Calculated properties

When FeCo2Ni (Cmmm) (-1.5% biaxial strain in the (001) plane, other dimensions held) is calculated with EAM (force field), the E_strain is 6.026 meV atom⁻¹ and the average in-plane stress (σxx + σyy)/2 (tensile > 0) is -6.233 GPa. When Mg4Cd3O7 (R-3m) is calculated with DFT (r2SCAN), the electron band mass is 0.29 m₀. We ran PET-MAD-S 1.6 (machine-learned potential) on Sn7Si (Cm) (+0.75% biaxial strain in the (001) plane) and found that its E_strain is 0.957 meV atom⁻¹ and its average in-plane stress (σxx + σyy)/2 (tensile > 0) is 0.593 GPa. We ran DFT (LDA) on GaAlN2 (P3m1) (P3m1 order with 50% unlike pairs) (remark: doubtful: it includes the strain energy of another functional's geometry) and found that its energy relative to the P3m1 ordering with 33% unlike pairs is 0.292 meV atom⁻¹. When SnGeTe2 (Pm) is calculated with DFT (PBE) (remark: doubtful: it includes the strain energy of another functional's geometry), the energy relative to the ordered P2/m structure is -12.05 meV atom⁻¹. When alpha-LiAlO2 (at 12 GPa) is calculated with PBE+D3, the hole effective mass (harmonic mean over directions) is 1.633 m₀. When half-Heusler DyPtBi (-1.5% biaxial strain in the (001) plane) is calculated with DFT (r2SCAN) (remark: doubtful: the cells may be in different spin or electronic states, so their differences needn't come from the stated change), the magnetic moment is 1.6 μ_B/atom. We ran GFN1-xTB (tight binding) on CoNiSi4 (R-3m) (-0.75% uniaxial strain along [11-20]) and found that its E_strain is 0.217 meV atom⁻¹ and its uniaxial normal stress (compression negative) is -0.651 GPa. We ran DFT (PBEsol) on RuNiAl2 (P4/mmm) (-1% uniaxial strain along [100]) (remark: without LO-TO splitting) and found that its highest Γ-point phonon frequency is 385 1/cm. When VMoS2Se2 (P3m1) (+0.75% biaxial strain in the (0001) plane) is calculated with PBE+D3(BJ) (remark: doubtful: the average over energy may be far from the value at the Fermi level itself, and can even change the other way), the electronic density of states near the Fermi level (within about 0.2 eV) is 0.289 states/eV per atom. When SiGe (C2/c) (at 0.5 GPa) is calculated with DFT (PBEsol) (remark: doubtful), the electron band mass is 0.26 m₀. We ran PET-OMat-S (machine-learned potential) on L11 CoPt (R-3m) and found that its cell volume per atom is 14 Å^3/atom. Experiment gives CoPt (P4/mmm) a volume of 13.34 Å³/atom (diffraction). When Bi2RuFeO6 (R3) (-2% biaxial strain in the (0001) plane) is calculated with DFT (PBEsol), the magnetic moment is 0.4 μ_B/atom. We ran PET-OMAD-S (machine-learned potential) on face-centered cubic Pd (-0.5% uniaxial strain along [111]) and found that its E_strain is 0.189 meV atom⁻¹ and its uniaxial normal stress (compression negative) is -0.867 GPa. We ran RPBE on Li6ZnO4 (P42/nmc) (+1.5% biaxial strain in the (001) plane) and found that its E_strain is 2.576 meV atom⁻¹ and its average in-plane stress (σxx + σyy)/2 (tensile > 0) is 2.707 GPa. When Zr2Fe3Ge (P63/mmc) is calculated with DFT (r2SCAN), the magnetic moment is 0.8 μ_B/atom. We ran PET-MAD-S 1.6 (machine-learned potential) on ScNbSi2 (Pmn21) (-2.4% biaxial strain in the (010) plane) and found that its lowest optical-branch frequency at the BZ center (negative for an imaginary mode) is 157.8 1/cm. When InGaPAs (R3m) (+0.75% biaxial strain in the (0001) plane) is calculated with DFT (PBE), the (0001) out-of-plane strain is -0.360 %. When TaP (P-6m2) is calculated with PET-OMat-S (machine-learned potential), the cell volume per atom is 16 Å^3/atom. We ran DFT (PBEsol) on AgSbSe2 (P3m1) and found that its calculated Eg (direct) is 0.456 eV. When AlNbRu2 (P4/mmm) is calculated with DFT (r2SCAN), the electronic density of states near the Fermi level (within about 0.2 eV) is 0.281 states/eV per atom and the mean magnitude of the group velocity on the Fermi surface is 4.727 10⁵ m/s. When PtNi4Al5 (P4/mmm) is calculated with DFT (PBEsol), the lattice parameter a is 2.891 angstrom, the unit cell dimension c is 14.71 angstrom, the density ρ is 7.628 g/cm3 and the average nearest-neighbor distance is 2.502 angstrom. We ran DFT (PBE) on gamma-Si3N4 (Fd-3m) (at 8 GPa) and found that its electron band mass is 0.39 m₀. Experiment gives Si3N4 (amorphous) an electron mass of 0.5 m_e (film, approximate value). When delafossite AgInO2 (R-3m) (-1% biaxial strain in the (0001) plane) is calculated with PET-MAD-S 1.6 (machine-learned potential), the cell volume per atom is 15 Å^3/atom. Experiment gives unstrained AgInO2 (R-3m) a volume of 14.63 Å³/atom (diffraction).